DFT results

When CrTaF8 in C2/c is calculated with r2SCAN+U, the volume per atom is 17 Å³ per atom.
When CrCoB2 in Pnma is calculated with DFT-PBE, the volume per atom is 8 Å³ per atom.
We ran r2SCAN+rVV10 on ScTa2O6Br in Cmcm and found that its volume per atom is 15 Å³ per atom.
When CsNaTl2W2O8 in P-3m1 is calculated with DFT-HSE06, the volume per atom is 20 Å³ per atom.
We ran r2SCAN+rVV10 on Cs2PbHgF6 in Fm-3m and found that its volume per atom is 20 Å³ per atom.
When MnIn3P3Se in R3m is calculated with DFT-r2SCAN, the volume per atom is 26 Å³ per atom.
We ran DFT-PBE on monoclinic LiMnO2 and found that its volume per atom is 9 Å³ per atom. In the lab, LiMnO2 (Pmmn) shows a volume of 9.23 Å³/atom (diffraction).
When Mg2FeSnO6 in R3 is calculated with r2SCAN+U, the volume per atom is 11 Å³ per atom.
When LiCrVTe3 in Cmc21 is calculated with r2SCAN+rVV10, the volume per atom is 23 Å³ per atom.
We ran DFT-PBEsol on SrBe3O4 in P-62c and found that its volume per atom is 10 Å³ per atom. In experiments on SrBe3O4 (P-62c), the volume is 10.21 Å³/atom (diffraction).
When NiMn2Cl6 in P-1 is calculated with DFT-PBE, the volume per atom is 21 Å³ per atom.
When cubic CsPbF3 in Pm-3m is calculated with r2SCAN+rVV10, the volume per atom is 22 Å³ per atom. Experimentally, it has a volume of 22.12 Å³/atom (diffraction).
When (CHNCl2)(Cl2) in P-1 is calculated with r2SCAN+D4, the volume per atom is 20 Å³ per atom.
We ran DFT-PBE on γ-AgI and found that its volume per atom is 36 Å³ per atom. As measured, it has a volume of 34.31 Å³/atom (diffraction).
We ran DFT-HSE06 on KLi2Bi in Fm-3m and found that its volume per atom is 25 Å³ per atom.
When K2CrF6 in Fm-3m is calculated with DFT-PBE, the volume per atom is 17 Å³ per atom.
We ran DFT-r2SCAN on Rb2CrW2O8 in C2/m and found that its volume per atom is 17 Å³ per atom.
When CaLu2O2F4 in P-1 is calculated with DFT-HSE06, the volume per atom is 12 Å³ per atom.
When BaGd2Te4 in Pnma is calculated with r2SCAN+rVV10, the volume per atom is 36 Å³ per atom. Experimentally, BaGd2Te4 (Pnma) has a volume of 35.64 Å³/atom (diffraction).
We ran r2SCAN+U on LiMgMoF6 in Cm and found that its volume per atom is 11 Å³ per atom.
We ran HSEsol on Ag2PdBr6 in I4/m and found that its volume per atom is 27 Å³ per atom.
When Na8Cr7WO16 in P2/m is calculated with r2SCAN+U, the volume per atom is 10 Å³ per atom.
When K3Y3Sb4 in I-43d is calculated with DFT-r2SCAN, the volume per atom is 37 Å³ per atom.
We ran DFT-PBE on Au4In in I4/m and found that its volume per atom is 19 Å³ per atom.
When K4Nb4V2O17 in Cm is calculated with DFT-r2SCAN, the volume per atom is 15 Å³ per atom.
When GdYNi4 in F-43m is calculated with DFT-r2SCAN, the volume per atom is 15 Å³ per atom.
We ran r2SCAN+rVV10 on LaAgBi2 in P4/nmm and found that its volume per atom is 28 Å³ per atom.
We ran DFT-r2SCAN on LaAuSn in Pnma and found that its volume per atom is 26 Å³ per atom.
When CrI2 in P312 is calculated with r2SCAN+rVV10, the volume per atom is 32 Å³ per atom. As measured, CrI2 (Cmc21) has a volume of 33.43 Å³/atom (diffraction).
We ran r2SCAN+U+rVV10 on FeTiCl5 in C2/m and found that its volume per atom is 23 Å³ per atom.
When Pb2Bi2O4Te in C2/m is calculated with r2SCAN+rVV10, the volume per atom is 21 Å³ per atom.
When TaMn4GaAl2 in I4/mmm is calculated with DFT-r2SCAN, the volume per atom is 15 Å³ per atom.